At the r2SCAN+rVV10 level, ZrScTe2 (P4mm) shows an E_f of -1.16 eV per atom. Measurements on YNaF4 (alloy, P-6) find a formation enthalpy of -2311 kJ/mol (298 K, oxide melt solution calorimetry). At the r2SCAN meta-GGA level, YNaF4 (P4/mmm) shows an E_f of -3.99 eV per atom. According to r2SCAN meta-GGA, ordered Cu2In0.5Al0.5 (F-43m) has an E_f of -0.07 eV per atom. According to r2SCAN meta-GGA, Bi2Pd(SeO3)4 (P21/c) has an E_f of -0.96 eV per atom. According to r2SCAN+U+rVV10, ordered Cs1.5Rb0.5MnBr4 (P-3m1) has an E_f of -1.67 eV per atom. According to r2SCAN meta-GGA, Zn5AgY2 (Cmcm) has an E_f of -0.35 eV per atom. At the r2SCAN+U level, CrCoAgF6 (P-31c) shows an E_f of -2.39 eV per atom. At the r2SCAN meta-GGA level, PtIr2W (Ama2) shows an E_f of -0.27 eV per atom.